Calculated properties

Formula, Symmetry, Case, Method, Remark, Result, experimental value
trigonal Ge2VSbTe5, No. 156, -, DFT-LDA, -, formation energy -0.09 eV/atom, -
cubic CoPtNi6, No. 225, -, WC, doubtful: it includes the strain energy of another functional's geometry, formation energy -0.01 eV/atom, -
trigonal PbSiGe2, No. 156, -, PET-MAD-S 1.6 (machine-learned potential), -, volume 26.5 Å³/atom, -
rhombohedral MgZnHfSiO6, No. 146, -, DFT-LDA, doubtful: it includes the strain energy of another functional's geometry, formation energy -2.93 eV/atom, -
trigonal CdZn5O6, No. 156, at 16 GPa, PBE0, -, calculated smallest direct gap 2.341 eV, -
cubic Zr4Co7Ge6, No. 229, -, DFT (PBEsol), -, volume 13.9 Å³/atom, -
hexagonal Ti9Nb, No. 187, -1.5% uniaxial strain along [0001], GFN1-xTB (tight binding), -, volume 17.1 Å³/atom, -
hexagonal PbBPF10, No. 189, -, PW91, doubtful, hole mass (harmonic mean over directions) 5.141 m_e, -
tetragonal As2O3 (arsenic trioxide), No. 132, -, DFT (PBEsol), -, volume 12.5 Å³/atom, As2O3 (P21/c): volume 15.41 Å³/atom (diffraction)
trigonal TaTiS2Se2, No. 156, -, PBE+D3(BJ), -, density of states within about 0.4 eV of the Fermi level 0.533 states/eV per atom, -
monoclinic WSSe, No. 8, -, DFT-LDA, doubtful, electron effective mass 0.47 m_e, -
cubic MgGa3, No. 221, -, DFT (PBEsol), -, elastic constant C44 16.27 GPa; Poisson's ratio (Hill average) 0.381; longitudinal speed of sound in a polycrystal 3.803 km/s; transverse speed of sound in a polycrystal 1.670 km/s; elastic Debye temperature 214.4 K, -
Ruddlesden-Popper barium orthoplumbate, -, -, hybrid DFT (HSE06), -, calculated smallest direct gap 2.737 eV, -
GeSiO4, P21, -, DFT (PBE), -, volume 15.4 Å³/atom, -
pyrite-type PtSb2, Pa-3, -, DFT (PBEsol), -, Poisson's ratio (Hill average) 0.283; longitudinal speed of sound in a polycrystal 4.341 km/s; transverse speed of sound in a polycrystal 2.389 km/s; elastic Debye temperature 281.0 K, "Debye temperature 325 K (single crystal, 300 K, calorimetric, approximate, heat capacity)"
CaFCl, P4/nmm, -1.5% biaxial strain in the (001) plane, DFT-LDA, -, "energy relative to the unstrained cell 2.322 meV/atom; mean in-plane stress, positive in tension -1.581 GPa", -